First-principles data

Crystal, Symmetry, System, Theory, Remark, Mean atomic volume [Å^3/atom], measured
CsLiGeF₆, P312, ε_biax = +3% in the (0001) plane, optB88-vdW, -, 17.4, -
SnPt₄S₃Se₇, P3m1, -, r²SCAN+rVV10, -, 21.3, -
h-BN, P63/mmc, -, vdW-DF3-opt2, -, 8.9, volume 9.04 Å³/atom (diffraction)
HfSi₂C₃, P3m1, -, r2SCAN, -, 12.1, -
K2TlVSe4, I-42m, -2% uniaxial strain along [001], PBEsol, -, 28.8, -
palladium, -, -, EAM (force field), -, 14.7, volume 14.75 Å³/atom (diffraction)
Cl₃F, Cmc2₁, P = 6 GPa, rVV10, -, 18.3, -
CsCaAs, P4/nmm, -, PET-OMAD-S (machine-learned potential), -, 35.7, -
ordered Al₀.₂₅In₀.₇₅Te, Pm-3m, -, PBEsol, -, 28.0, -
Y₄CSeS₂, P2/m, -, MS-PBEl, -, 21.1, -
CoIn₂, I4/mcm, -, LDA, -, 17.6, CoIn2 (Fddd): volume 18.46 Å³/atom (diffraction)
Ti₃Ir₂NiAl₃, P-62m, ε_biax = +4.5% in the (0001) plane, optB88-vdW, -, 15.8, -
LiCd₂AlSe₄, I-42m, -, MN15, -, 25.7, -
cobalt(II) sulfide, P4/nmm, -, LDA, doubtful, 14.4, CoS (P63/mmc): volume 12.66 Å³/atom (diffraction)
YNi2Al, P63/mmc, -, HSE06, -, 16.4, -
K₂CdSnS₄, I-42m, P = 3 GPa, PBEsol, -, 22.6, -
Cu, Fm-3m, -, GFN1-xTB (tight binding), -, 14.0, volume 11.50 Å³/atom (diffraction)
manganese aluminum boride MAB phase, Cmmm, -, PET-OMat-S (machine-learned potential), -, 9.0, volume 9.35 Å³/atom (diffraction)
VTaGe₄, C2/m, -, BEEF-vdW, -, 15.7, -
TaWSi₂C₄, P3m1, -, PBEsol, -, 11.8, -
In5Al2As5Sb2, R3m, -, r2SCAN, -, 28.7, -
Al₂Te₅, I4/m, -, r2SCAN, -, 33.2, -
Mg2CdSe3, Cmc21, -, r2SCAN, -, 27.1, -
Ca4SSe3, Pmmm, -, PBEsol, -, 24.5, -